Calculated properties

cubic double perovskite CoPb2TeO6 was studied in LAK (remark: not the ground state), where its near-Fermi-level density of states (DOS, window half-width ≈ 0.2 eV) equals 0.628 states/eV per atom, its degree of spin polarisation around E_F equals -100 % and its highest spin magnetic moment among all atomic sites equals 2.657 μB. As measured, CoPb2TeO6 (monoclinic ordered double perovskite, P21/c) has an ordered moment of 2.43 μB (for Co, 5 K, neutron powder diffraction). Within MACE-MPA-0 (machine-learned potential), FeMn2CSn in P4/mmm is found to have an elastic constant C44 of 63.81 GPa. VNCl in Cmmm (external pressure of 6 GPa) was studied in HSE06, where its highest spin magnetic moment among all atomic sites equals 1.136 μB. GeSn5N8 in I-4 was studied in r2SCAN, where its calculated minimum direct band gap equals 0.891 eV. Within rev-vdW-DF2, ReMoTe4 in P-6m2 is found to have a magnetization M of 0.07 μB/atom. HfTiO4 in I-4m2 (+1.6% biaxial strain parallel to (001)) was studied in r2SCAN, where its elastic strain energy equals 5.906 meV per atom and its average in-plane normal stress (+ tensile, − compressive) equals 4.728 GPa. monoclinic CoSb2 in P2_1/c was studied in PBE, where its E_form equals -0.17 eV per atom. Measurements on it find a formation enthalpy of -54 kJ/mol (298 K). Within vdW-DF-C09, TiNF in F-43m is found to have an E_form of -2.26 eV per atom.